DFT results

Within DFT (PBE), AlIr4HfLi2 (I41/amd) is found to have a calculated bandgap energy of 0.00 eV.
Within r²SCAN+rVV10, aluminum thiophosphate (I-4) is found to have an E_form of -0.69 eV per atom.
BiGdLi (Pnma) was studied in DFT (PBEsol), where its ΔE(f → empty bands) in the Hubbard-I limit equals 8.1 eV.
Within DFT (PBE), PdK2P2 (Cmcm) is found to have a cell volume per atom of 27.2 Å3/atom. In experiments on it, the volume is 26.05 Å³/atom (diffraction).
CoTiAs (P-62m) was studied in DFT (r2SCAN), where its cell volume per atom equals 13.4 Å3/atom.
Within HSEsol, Sr3Li4Ge2N6 (C2/m) is found to have a magnetic moment of 0.00 μ_B/atom.
Within r²SCAN+rVV10, tetragonal PbTiO3 (P4mm) is found to have an E_form of -2.60 eV per atom. Experimentally, PbTiO3 (P4mm) has a formation enthalpy of -286.5 kcal/mol (distorted CaTiO3 type, 298 K).
Within r²SCANh, TiPb2GeO6 (P4mm) is found to have a calculated Eg^dir of 3.09 eV, a ρ_calc of 8.08 g/cm³ and a formation energy ΔEcp relative to the most competing phases of 56 meV atom⁻¹.
CrFe3O6 (R3) (transition: Curie) was studied in r²SCAN linear response, mean field, where its Curie temperature TC in the mean-field approximation (linear-response method) equals 1004 K.
Within DFT (r2SCAN), spinel cobalt orthogermanate is found to have a current spin polarization along the optimal direction of 0.0 %, a maximal altermagnetic spin-splitting energy of 0.00 eV, a mean altermagnetic band splitting of 0.000 eV and an energy gain of the most stable altermagnetic configuration over the lowest non-altermagnetic one of -216.5 meV per magnetic atom.
AsHF6 (P1) was studied in r²SCAN+D4, where its calculated bandgap energy equals 5.89 eV.
Within hybrid DFT (HSE06), Se6Br3Cl (P1) is found to have a calculated bandgap energy of 2.20 eV.
Within DFT (r2SCAN), sodium gadolinium sulfide (R-3m) is found to have a shear elastic modulus of 32 GPa and a Young's modulus E of 78 GPa.
CaNiSe2O6 (P21/m) was studied in r²SCAN+U, where its calculated bandgap energy equals 3.50 eV.
K2ZnTe2 (Ibam) was studied in DFT (r2SCAN), where its ρ_calc equals 3.71 g/cm³, its formation energy ΔEcp relative to the most competing phases equals -51 meV atom⁻¹ and its E_coh equals 2.59 eV per atom.
MgK2SiS4 (I-42m) was studied in DD-r²SCANH, where its Eg^dir − Eg (DD-r2SCANH) equals 0.00 eV.
Ba4Mn2TiSiO12 (R-3m) was studied in DFT (r2SCAN), where its E_form equals -2.94 eV per atom.
Fe4Ac3NdO12 (P42/mmc) was studied in r²SCAN+U, where its ρ_calc equals 8.26 g/cm³.
Within DFT (r2SCAN), potassium calcium chloride (Cmcm) is found to have a ρ_calc of 2.23 g/cm³, a formation energy ΔEcp relative to the most competing phases of -14 meV atom⁻¹ and an E_coh of 3.94 eV per atom. As measured, KCaCl3 (chlorocalcite, Pnma) has a density of 2.155 g/cm³ (X-ray cell).
Within DFT (r2SCAN), GaPtY (P-62m) is found to have a shear elastic modulus of 29 GPa and a Young's modulus E of 81 GPa.
Within r²SCAN+U, TcNiAc2O6 (P4/mbm) is found to have a ρ_calc of 9.11 g/cm³ and a formation energy ΔEcp relative to the most competing phases of -29 meV atom⁻¹.
Within DFT (r2SCAN), CrNiLi4N4 (P2/c) is found to have a calculated Eg^dir of 0.45 eV.
ZrFeBa2O6 (Fm-3m) was studied in r²SCAN+U, where its magnetic moment equals 0.00 μ_B/atom.
Within r²SCAN0, cesium hexafluorophosphate (R-3m) is found to have a magnetic moment of 0.00 μ_B/atom.